rhombohedral IrAgO$_2$ (R$\bar{3}$m) by r²SCAN → net spin moment 0.0 μ_B/atom
monoclinic Hf$_2$Lu$_2$O$_7$ (C2/m) by r²SCAN → net spin moment 0.0 μ_B/atom
monoclinic Zr$_{10}$Pd$_4$Lu$_5$N$_{20}$ (C2/m) by r²SCAN → formation energy per atom -1.5 eV per atom
monoclinic Bi$_4$Rh$_3$ (C2/m) by r2SCAN+rVV10 → bulk modulus B 98 GPa
hexagonal Ta$_4$CN$_3$H$_3$ (P$\bar{6}$m2) by r²SCAN → net spin moment 0.0 μ_B/atom
monoclinic Ba$_2$PtO$_2$H$_2$S$_2$ (C2/m) by r²SCAN → bulk modulus B 43 GPa
tetragonal RhMg$_2$Cs$_2$Sb$_3$O$_{12}$ (P$\bar{4}$) by PBEsol → calculated density 5.02 g/cm^3, signed distance to the hull of all other phases (positive above) -10 meV atom⁻¹
orthorhombic Ga$_3$AsS$_3$ (P222$_1$) by r2SCAN+rVV10 → atomic volume 22 Å^3/atom
ZnSnAs2 (P-4m2) by r2SCAN+rVV10 → shear modulus μ 36 GPa, E-modulus 91 GPa; vs experiment: ZnSnAs2 (I-42d): Young's modulus = 97.7 GPa
Ba4HfO6 (R-3c), (12-32) surface by r²SCAN → surface energy 0.8 J/m²
orthorhombic ZrAs$_2$ (Pnnm) by r²SCAN → formation energy per atom -0.9 eV per atom
monoclinic AlB$_2$P$_3$ (Cc), (110) surface by r²SCAN (remark: may be polar) → surface energy 1.3 J/m²
orthorhombic Sc$_4$GeS$_2$ (Cmcm) by r²SCAN → net spin moment 0.0 μ_B/atom
SrPb2Bi2 (Cmcm) by r2SCAN+rVV10 → calculated density 9.40 g/cm^3, signed distance to the hull of all other phases (positive above) 25 meV atom⁻¹, cohesive energy per atom 3.06 eV per atom, electronic density of states at the Fermi level N(E$_F$) 0.36 per eV per atom
orthorhombic SnHfS$_3$ (Pnma) by r2SCAN+rVV10 → bulk modulus B 82 GPa
hexagonal Al$_2$C (P6$_3$/mmc) by HSE06 with spin-orbit coupling → calculated energy gap 0.4 eV
monoclinic PbSi$_2$O$_5$ (P2$_1$/c) by r²SCAN → net spin moment 0.0 μ_B/atom
Li2WO4 (Pnma) by r²SCAN → atomic volume 12 Å^3/atom; vs experiment: Li2WO4 (C2/c): volume = 10.36 Å³/atom (diffraction)
CaLa2PdO6 (P21/c), (11-2) surface by r²SCAN → surface energy 1.2 J/m²
orthorhombic AlHgCuTe$_3$ (C222$_1$), interstitial H atom by r2SCAN+rVV10, against HSE06's band edges → position of the defect's donor level below E$_{CBM}$ 0.84 eV, acceptor level above the VBM 0.47 eV, energy separation between the deepest defect level and the nearest band edge 0.47 eV, E$_f$(H_i⁺, E$_F$ = E$_{VBM}$) 1.26 eV
monoclinic Al$_7$Zn$_{16}$Ag$_7$Tl$_2$Te$_{32}$ (Cm) by r²SCAN → formation energy per atom -0.5 eV per atom
Hf6Hg4C5 (P-3m1) by PBEsol → weighted surface energy of the Wulff shape 0.99 J/m², Wulff area ratio A$_{hkl}$/A$_{total}$ for the dominant form 58 %, equilibrium morphology flatness 2.76, equilibrium crystal shape (ECS) elongation 1, equilibrium crystal shape (ECS) sphericity Ψ 0.73, formation energy ΔE$_f$ for a 5 nm crystallite -0.555 eV per atom
tetragonal Al$_2$BaC$_2$ (I4/mmm), (001) surface by r²SCAN → workfunction 1.8 eV
Ga3Ge2As3 (I213) by r2SCAN+rVV10 → atomic volume 23 Å^3/atom
triclinic Ga$_{15}$ZnCu$_{15}$CaTe$_{32}$ (P1) by r²SCAN → calculated density 5.77 g/cm^3, signed distance to the hull of all other phases (positive above) 25 meV atom⁻¹, cohesive energy per atom 3.15 eV per atom
scheelite-type ReRbO$_4$ by G0W0 with the Bethe-Salpeter equation (from r2SCAN) → calculated optical gap E$_{opt}$ from G_0W_0 plus the Bethe-Salpeter equation 4.43 eV, lowest direct exciton energy (G0W0+BSE) 4.43 eV, calculated E$_b$ of the optical-gap exciton 3.12 eV
monoclinic Zr$_{11}$C$_8$ (C2/m) by r²SCAN → shear modulus μ 97 GPa, E-modulus 235 GPa
corundum-type Nb$_2$Mg$_4$O$_9$ by r²SCAN → shear modulus μ 80 GPa, E-modulus 206 GPa
Sc$_2$Ca$_3$Si$_3$O$_{12}$ garnet by PBEsol ΔSCF, scaled to measurement → estimated energy of the first Ce³⁺ 4f–5d absorption band 2.62 eV
trigonal Ba$_3$Si$_6$O$_9$N$_4$ (P3) by r²SCAN → bulk modulus B 93 GPa
orthorhombic SnO$_5$S (Pnma), gap: HSE06, wavelength: 589, thickness: 500 by r2SCAN with independent particles and HSE06's gap, where absorption reaches 1 per μm (remark: 0.52 eV above the gap) → E(α = 1 μm⁻¹) 4.95 eV
CuPt-ordered In2AsP (R3m) by r²SCAN → bulk modulus B 63 GPa